DFT (LDA) run on HgZn2PSb (P4mm) finished: softest optical mode frequency at q = 0 (negative if unstable) = 22.14 cm^-1
r2SCAN+D3(BJ) run on BST50 (BaSrTi2O6) (P4/mmm), uniaxial strain ∥ [001]: +1% (remark: doubtful) finished: harmonic average of the effective mass of holes over crystal directions = 1.183 m0
DFT-PBEsol run on SrHfSb2Te2 (P4mm), -2.25% (100) biaxial strain, out-of-plane dimension fixed finished: mean NN distance = 3.007 angstrom, shortest Sr–X distance (X in the first shell) = 3.202 angstrom, longest Sr–X distance (X = first-shell neighbor) = 3.415 angstrom
MACE-MPA-0 (machine-learned potential) run on Ti3CN2 (P-3m1) finished: G_VRH = 191.2 GPa, modulus of elasticity (Hill average) = 465.2 GPa, elastic tensor component C11 = 524.0 GPa, elastic tensor component C12 = 145.1 GPa, elastic tensor component C13 = 156.1 GPa, elastic tensor component C33 = 498.5 GPa
DFT-PBEsol run on aluminium chloride (AlCl3), free-standing 2D crystal, -1% equibiaxial in-plane strain finished: strain energy Es = 1.402 meV per atom, mean in-plane 2D stress (positive = tensile) = -0.555 N/m
DFT-PBE run on ZrPtGe (F-43m), external pressure of 2 GPa finished: mean atomic volume = 19.7 Å^3/atom; vs lab value: ZrPtGe (Pnma) at ambient pressure: volume 16.91 Å³/atom (295 K, diffraction)
DFT-PBE run on Ce2FeAlO6 (P4/mmm) finished: mean atomic volume = 11.0 Å^3/atom
DFT-PBE run on Fe8Co7Ni (P4/mmm), external pressure of 9 GPa finished: largest on-site spin moment = 2.762 μB
DFT-PBEsol run on BiVO4 (P4/nbm), +1% biaxial strain in the (001) plane finished: out-of-plane strain normal to (001) = -0.985 %
DFT-PBE run on TiNb6N7 (R-3m) finished: average DOS within approximately ±0.4 eV of the Fermi level = 0.465 states/eV per atom
HSEsol run on rock-salt gallium(III) nitride finished: theoretical E_gap = 1.76 eV; vs lab value: GaN (hexagonal, P63mc): band gap 3.44 eV (298 K)
DFT-PBEsol run on CdHg2STe2 (P3m1) finished: elastic tensor component C44 = 12.12 GPa, VRH Poisson's ratio = 0.363, longitudinal sound speed in the polycrystalline material = 2.995 km s⁻¹, isotropic aggregate VS = 1.390 km s⁻¹, Debye temperature derived from elastic moduli = 147.9 K
DFT-PBEsol run on Al3PAsSb (P3m1) finished: elastic tensor component C33 = 134.9 GPa, elastic tensor component C44 = 32.06 GPa, VRH Poisson's ratio = 0.268, HV (empirical estimate) = 5.560 GPa, longitudinal sound speed in the polycrystalline material = 5.761 km s⁻¹, isotropic aggregate VS = 3.242 km s⁻¹
GLLB-SC run on cubic perovskite calcium tin oxide (Pm-3m) finished: conduction-band effective mass = 0.26 m0
PBE+U run on Zn3InCrO6 (R3m) finished: magnetic moment = 0.27 μB/atom
DFT-PBE run on FePtNi6 (P4/mmm) (remark: doubtful: it includes the strain energy of another functional's geometry) finished: heat of formation = -0.06 eV per atom
DFT (LDA) run on MoReS2Se2 (P3m1) finished: mean atomic volume = 17.8 Å^3/atom
revTPSS run on Cd3Se2Te (Immm) finished: mean atomic volume = 24.5 Å^3/atom
DFT (r2SCAN) run on SbMnO3 (P63/mmc) finished: average DOS within approximately ±0.2 eV of the Fermi level = 0.095 states/eV per atom, spin polarization around the Fermi energy = 96.90 %, largest on-site spin moment = 3.752 μB
PBE+D3(BJ) run on YVN2Br2 (R3m) finished: harmonic average of the effective mass of holes over crystal directions = 1.835 m0
DFT-PBE run on Ho5Co2Bi (I4/mcm) finished: mean atomic volume = 24.7 Å^3/atom
r2SCAN+rVV10 run on Ti2NiCN2 (P3m1) finished: average DOS within approximately ±0.2 eV of the Fermi level = 0.491 states/eV per atom
DFT-PBE run on K2CuFeCl6 (P4/mmm) finished: heat of formation = -1.20 eV per atom
DFT-PBE run on spinel cobalt rhodite finished: theoretical E_gap = 0.44 eV